Within HSE06, germanium difluoride [P4/nmm, No. 129] is found to have a volume of 13 Å^3/atom. Measurements on GeF2 (P212121) find a volume of 16.73 Å³/atom (diffraction).